Calculated properties

- ε-GaTe [P-6m2, #187]: PET-OMAD-S (machine-learned potential) (remark: doubtful: it includes the strain energy of another functional's geometry) formation enthalpy -0.31 eV per atom; vs measured: GaTe (C2/m): formation enthalpy = -0.40835 eV/atom (298 K, calorimetry)
- PtFeCo3Ni3 [P4mm, #99]: DFT (LDA) calculated energy gap 0.00 eV
- ordered Ge0.5Si0.5O2 [Cmmm, #65], uniaxially strained by +3% along [100], zero transverse strain: GLLB-SC electron effective mass 0.38 m_0
- Ti2WRu3 [Cmmm, #65], uniaxially strained by -0.5% along [100]: PET-MAD-S 1.6 (machine-learned potential) strain energy 0.232 meV per atom, uniaxial stress (+ tensile, − compressive) -1.011 GPa
- GeSi3C3Sn [Pmm2], +1.5% uniaxial strain along [100]: DFT-PBE calculated energy gap 0.00 eV
- Bi2S3 [Pnma, #62], uniaxially strained by -1% along [010]: PBE+D3(BJ) cell length a 11.16 angstrom, unit-cell edge length b 3.937 angstrom, c 10.99 angstrom, calculated density 7.075 g cm⁻³, average nearest-neighbor distance ⟨dNN⟩ 2.687 angstrom, shortest Bi–neighbor distance in the first coordination shell 2.648 angstrom; vs measured: Bi2S3 (Pnma): a = 11.316, b = 3.971, c = 11.178 Å (diffraction, on the paper's own axes); unstrained Bi2S3 (bismuthinite, Pnma): density = 6.808 g/cm³ (299 K, X-ray cell volume)
- ordered NbAs0.5P0.5 [Imm2, #44], +1.6% biaxial strain in (001), no Poisson relaxation: DFT-PBEsol (remark: doubtful) density of states within about 0.2 eV of the Fermi energy 0.178 states/eV per atom, mean Fermi velocity ⟨vF⟩ 3.112 10⁵ m/s
- SnPb2SiGe4 [Amm2, #38], (010) biaxial strain, ε = -0.75%: DFT-r2SCAN V/N 27.9 Å³/atom
- Li3CrAl2O6 [P2_1/c, #14]: DFT-r2SCAN calculated k-mesh bandgap (can be wider than the actual bandgap, values under 0.1 eV given as 0) 2.11 eV
- ordered Mn3Ga0.5Al0.5 [Cmmm, #65], (001) biaxial strain, ε = +0.8%: DFT-PBEsol V/N 12.1 Å³/atom
- RbInS2 [P63/mmc]: DFT-PBEsol formation enthalpy -0.91 eV per atom
- Ag2ZnHgAs2S6 [P1, #1]: DFT-r2SCAN V/N 21.9 Å³/atom